DFT results

1. lithium thallium zinc sulfide (LiTlZn2S4) [I-4]: r2SCAN+rVV10 density ρ 4.62 g/cc, ΔE vs. competing phases 2 meV atom⁻¹, cohesive energy per atom 3.32 eV per atom
2. Mn2VO4 [P-1]: r²SCAN calculated Eg 0.52 eV
3. palladium iridium antimonide (Pd2IrSb) [Fm-3m]: r²SCAN E_form 0.09 eV per atom
4. sodium gold phosphide (NaAu2P3) [C2/c]: r2SCAN+rVV10 shear modulus 23 GPa, Young's modulus 62 GPa
5. MnCa4BN6 [I-42m]: r²SCAN total magnetic moment per atom 0.00 Bohr magnetons per atom
6. copper sulfide (Cu3S2) [P-1]: r²SCAN E_form -0.19 eV per atom
7. CsTlF3 [Fm-3m]: r²SCAN density ρ 5.97 g/cc, ΔE vs. competing phases -15 meV atom⁻¹, cohesive energy per atom 3.52 eV per atom
8. 3R-CuLaO2: PBE density ρ 5.30 g/cc, ΔE vs. competing phases -26 meV atom⁻¹, cohesive energy per atom 5.81 eV per atom
9. TaNiAl [F-43m]: HSE06 calculated minimum direct band gap 0.21 eV
10. NbS2IBr [P-1]: HSE06 calculated minimum direct band gap 2.30 eV
11. potassium calcium molybdenum fluoride (KCaMoF5) [Pmmm]: r2SCAN+U density ρ 2.78 g/cc, ΔE vs. competing phases 193 meV atom⁻¹
12. CuRb2P3S9 [P2_1]: HSEsol total magnetic moment per atom 0.00 Bohr magnetons per atom
13. PdTeS [P2_1]: HSE06 calculated Eg 1.22 eV
14. Y2Co3Zn14 [R-3m]: r²SCAN largest site-resolved magnetic moment 1.52 μB, spontaneous magnetization 0.00 T, abs((N_↑ − N_↓)/(N_↑ + N_↓)) at EF 0.0 %, energy change from FM to the most stable non-FM ordering -20 meV per magnetic atom
15. BaSiN2 [Cmce]: PBE density ρ 5.18 g/cc, ΔE vs. competing phases -117 meV atom⁻¹, cohesive energy per atom 5.38 eV per atom
16. Cs3Fe4P4O16 [P1]: r²SCAN (remark: the magnetic order is undecided) total magnetic moment per atom 0.63 Bohr magnetons per atom
17. Ba4Gd2Co2O11 [Cm]: r²SCAN E_form -2.63 eV per atom
18. Sc2SeS2 [Immm]: r2SCAN+rVV10 ΔE vs. competing phases 16 meV atom⁻¹
19. pyrochlore Ru2Ca2O7: r²SCAN volume per atom 12.1 Å^3/atom
20. MnPt15Al4 intermetallic [P4/mmm]: r²SCAN (remark: the magnetic order is undecided) total magnetic moment per atom 0.22 Bohr magnetons per atom
21. Y2O3 [R-3c]: r²SCAN density ρ 5.15 g/cc, ΔE vs. competing phases 50 meV atom⁻¹, cohesive energy per atom 7.17 eV per atom [experiment: Y2O3 (Ia-3): density 5.01 g/cm³ (298 K), cohesive energy 7.257 eV per atom (heats of formation)]
22. barium iron oxide (Ba3Fe2O6) [I4/mmm]: r2SCAN+U density ρ 5.98 g/cc, ΔE vs. competing phases -32 meV atom⁻¹
23. Lu6MnGe2 [P-62m]: r²SCAN largest site-resolved magnetic moment 3.41 μB, spontaneous magnetization 0.01 T, abs((N_↑ − N_↓)/(N_↑ + N_↓)) at EF 65 %, energy change from FM to the most stable non-FM ordering 11 meV per magnetic atom
24. potassium tin arsenide (KSnAs) [P6_3mc]: r²SCAN volume per atom 31.7 Å^3/atom [experiment: volume 31.13 Å³/atom (diffraction)]
25. TiV2O5 [C2/c]: r²SCAN E_form -2.89 eV per atom
26. silver aluminum telluride [P4_12_12]: r2SCAN+rVV10 volume per atom 31.7 Å^3/atom [experiment: AgAlTe2 (I-42d): volume 29.31 Å³/atom (diffraction)]
27. cesium tetrathioantimonate [Cmc2_1]: r2SCAN+rVV10 E_form -1.10 eV per atom
28. Ruddlesden-Popper Mo2Sr3O7 [I4/mmm]: r²SCAN volume per atom 13.6 Å^3/atom
29. GaAsO3 [P6322]: HSE06 calculated Eg 4.93 eV
30. lanthanum lutetium oxide (La2Lu4O9) [C2/m]: r²SCAN total magnetic moment per atom 0.00 Bohr magnetons per atom
31. Gd2CF2 [P-3m1]: r²SCAN shear modulus 68 GPa, Young's modulus 170 GPa
32. Fe2MnSi [P4/mmm]: r²SCAN E_form -0.22 eV per atom